DFT results

Task: estimate the PBEsol result for B2 nickel monoaluminide (space group Pm-3m, cubic) (uniaxial strain ∥ [111]: -2%) (remark: without LO-TO splitting).
Answer: ω_max(Γ) 334 cm⁻¹

Q: What does WC give for InGaAl2N4 (space group P-42m) (+1.6% uniaxial strain along [001])?
A: The electron band mass is 0.20 m0.

Q: What does TASK give for orthorhombic In2AlPAs2 (space group Imm2, orthorhombic) (under +4.5% shear between [010] and [001])?
A: The electron band mass is 0.11 m0.

Task: estimate the rev-vdW-DF2 result for orthorhombic AuBiH4 (space group Cmmm, orthorhombic).
Answer: electronic DOS in a window of about ±0.2 eV centered on the Fermi energy 0.250 states/eV per atom

Q: What does PBE give for monoclinic HfSn3O8 (space group Pm, monoclinic)?
A: The mean atomic volume is 18.8 Å3/atom.

Task: estimate the PBE result for L21 Co2VSi.
Answer: bulk elastic modulus 221 GPa

Q: What does PBEsol give for a 2D slab of ZrVS4?
A: The vacuum work function is 5.77 eV.

Q: What does PBEsol give for M-type LuTaO4 (space group C2/c)?
A: The calculated direct band gap is 4.008 eV.

Task: estimate the r²SCAN result for tetragonal Sr2ZrSnO6 (space group P4/mbm, tetragonal).
Answer: calculated electronic band gap 3.65 eV

Q: What does MACE-MPA-0+D3(BJ) (machine-learned potential) give for In4Te2SeS (space group P3m1)?
A: The bulk elastic modulus is 24 GPa.

Task: estimate the GFN1-xTB (tight binding) result for monoclinic ordered Si0.5Sn0.5 (space group Cm, monoclinic) ((001)-plane biaxial strain: +1.5%).
Answer: mean atomic volume 27.1 Å3/atom

Task: estimate the PBE result for tetragonal Mo4MnFeB4 (space group P4/m, tetragonal).
Answer: electronic DOS in a window of about ±0.2 eV centered on the Fermi energy 0.455 states/eV per atom, degree of spin polarisation around E_F -17.91 % and largest local spin magnetic moment μ_spin 1.923 μ_B

Task: estimate the PBE result for rhombohedral yttrium orthoaluminate (space group R-3c, rhombohedral).
Answer: mean atomic volume 10.3 Å3/atom
Experiment gives YAlO3 (P63/mmc) a volume of 12.34 Å³/atom (diffraction).

Task: estimate the MACE-MPA-0 (machine-learned potential) result for 4H-Si (space group P63/mmc).
Answer: mean atomic volume 20.5 Å3/atom
Experimentally, Si (Fd-3m) has a volume of 20.02 Å³/atom (298 K, diffraction).

Task: estimate the PBE result for trigonal Ni2CuAs (space group P-3c1, trigonal).
Answer: mean atomic volume 12.5 Å3/atom

Task: estimate the PBEsol result for 4H-zinc selenide ((0001)-plane biaxial strain: +1.2%) (remark: without LO-TO splitting).
Answer: ω_max(Γ) 234 cm⁻¹
As measured, unstrained ZnSe (zincblende, F-43m) has a highest zone-centre phonon of 207 cm⁻¹ (Raman scattering).

Task: estimate the HSE06 result for trigonal Nb3VSe8 (space group P3m1, trigonal).
Answer: calculated electronic band gap 0.00 eV

Task: estimate the PBE result for orthorhombic BaPbZr2O6 (space group Cmcm, orthorhombic).
Answer: calculated direct band gap 3.208 eV

Task: estimate the PBE+D3(BJ) result for hexagonal Ti3ReS4Se4 (space group P-6m2, hexagonal) (same cell size and shape as Mo3ReS4Se4).
Answer: average nearest-neighbour interatomic distance 2.442 Å and mean bond length between the Ti site and its 6 nearest neighbours 2.478 Å

Q: What does PBE give for rhombohedral ordered Rb0.5Li0.5TaO3 (space group R32, rhombohedral) (under 10 GPa)?
A: The calculated direct band gap is 2.595 eV.

Q: What does HSE06@PBE give for monoclinic SnGeSiN4 (space group Pm, monoclinic) (under biaxial strain of -3.6% in the (100) plane, other dimensions fixed)?
A: The calculated direct band gap is 3.290 eV.

Q: What does PBE give for tetragonal PbTiO3 (space group P4mm) (+2.4% uniaxial strain along [100], other dimensions held)?
A: The static relative permittivity is 34.7.
Experiment gives unstrained PbTiO3 (perovskite, P4mm) a static permittivity of 200 (approximate value).

Q: What does PBEsol give for trigonal ordered Cd0.5Hg0.5S (space group P3m1, trigonal) (under biaxial strain of +2.4% in the (10-10) plane, other dimensions fixed)?
A: The average nearest-neighbour interatomic distance is 2.571 Å, the smallest first-neighbour distance of mercury is 2.580 Å and the longest center-to-vertex distance in the Hg coordination polyhedron is 2.596 Å.

Q: What does PBE give for cubic TiLi2Al (space group Fm-3m, cubic)?
A: The electronic DOS in a window of about ±0.2 eV centered on the Fermi energy is 0.596 states/eV per atom, the average v_F is 3.258 10⁵ m/s, the shear modulus (VRH average) is 45.77 GPa, the E_Hill is 108.9 GPa, the C11 is 89.18 GPa and the C12 is 43.30 GPa.

Q: What does PBEsol give for rhombohedral iron platinum (space group R-3m, rhombohedral) (without spin polarization)?
A: The electronic DOS in a window of about ±0.4 eV centered on the Fermi energy is 1.875 states/eV per atom and the total energy with respect to the ferromagnetically initialised solution is 493.5 meV per Fe atom.

Q: What does LDA give for orthorhombic MnFe3Pt2Pd2 (space group Pmmm, orthorhombic) (uniaxial strain ∥ [100]: +2.4%)?
A: The calculated electronic band gap is 0.00 eV.

Q: What does PBEsol give for BaZrO3 (space group I4/mcm)?
A: The electron band mass is 0.46 m0.

Task: estimate the PBEsol result for trigonal Ga2AlAs3 (space group P3m1, trigonal) ((0001)-plane biaxial strain: +2.4%) (remark: doubtful).
Answer: hole effective mass m_h* harmonically averaged over directions 0.479 m0

Task: estimate the PET-OMat-S (machine-learned potential) result for Ta2CrMoP4 (space group Pm).
Answer: enthalpy of formation -0.64 eV per atom

Q: What does LDA give for a 2D slab of ordered GeS0.5Se0.5 (uniaxially strained by +4% along a shortest lattice vector)?
A: The strain energy is 7.022 meV per atom and the σ_2D (uniaxial, tensile positive) is 1.515 N/m.

Q: What does MACE-MPA-0 (machine-learned potential) give for rhombohedral LuGa2AlO6 (space group R3, rhombohedral)?
A: The enthalpy of formation is -2.70 eV per atom.

Q: What does PET-OMAD-S (machine-learned potential) give for Li2PdP2O7 (space group Imma)?
A: The mean atomic volume is 12.6 Å3/atom.
Experiment gives it a volume of 11.42 Å³/atom (diffraction).